Calculated properties

* rock-salt NbC in Fm-3m, at 5 GPa: PET-OMAD-S (machine-learned potential) average volume per atom 10.8 A^3/atom [observed: NbC (Fm-3m) at ambient pressure: volume 11.16 Å³/atom (diffraction)]
* FeAg in P4/mmm: r2SCAN DOS within ~0.4 eV of EF 0.654 states/eV per atom, spin polarization near the Fermi level -61.52 %, largest single-site spin moment (m_max) 3.045 Bohr magnetons
* AlSb in F4̄3m, uniaxial strain ∥ [110]: +3%: MACE-MPA-0 (machine-learned potential) average volume per atom 30.3 A^3/atom [observed: unstrained AlSb (F-43m): volume 28.86 Å³/atom (diffraction)]
* Ti₂RuMo in P4/mmm: PET-OMAD-S (machine-learned potential) elastic stiffness coefficient c44 42.89 GPa, ν (Hill average) 0.362, longitudinal acoustic velocity (polycrystalline average) 5.594 km/s, polycrystalline shear wave velocity 2.600 km/s, elastic Debye temperature θD 356.0 K
* MoRuSi in F4̄3m: LDA (remark: without LO-TO splitting) maximum zone-center phonon frequency (no LO-TO splitting) 319 cm-1
* RuPd in P4/mmm: PBEsol (remark: doubtful: the cell and its end members may not have kept one structure) mixing enthalpy (reference states: Pd and Ru, both in space group Fm3̄m) 202.4 meV atom⁻¹
* rocksalt NaI: PBE+D3 computed bandgap energy 3.95 eV [observed: band gap 5.9 eV]
* zincblende CdTe, +2.4% isotropic strain within the (001) plane: r2SCAN hole eff. mass (directional harmonic avg.) 0.199 m_0, energy relative to the unstrained structure 4.766 meV atom⁻¹, mean in-plane stress σ∥ (positive = tensile) 0.903 GPa [observed: unstrained CdTe (F-43m): hole mass 0.63 m_e]
* rhombohedral KNbO₃, -2.25% isotropic strain within the (0001) plane: PBEsol (remark: without LO-TO splitting) maximum zone-center phonon frequency (no LO-TO splitting) 598 cm-1 [observed: unstrained KNbO3 (R3m): highest zone-centre phonon 600 cm⁻¹ (A1(TO) frequency)]
* L12 YPt₃: r2SCAN electron-phonon resistivity at 300 K 13.9 μΩ·cm
* shandite-type Ni₃Sn₂S₂ in R3̄m, external pressure of 5 GPa: PBEsol DOS within ~0.2 eV of EF 0.488 states/eV per atom
* KCdP in P4/nmm: mBJ (remark: doubtful) hole eff. mass (directional harmonic avg.) 0.702 m_0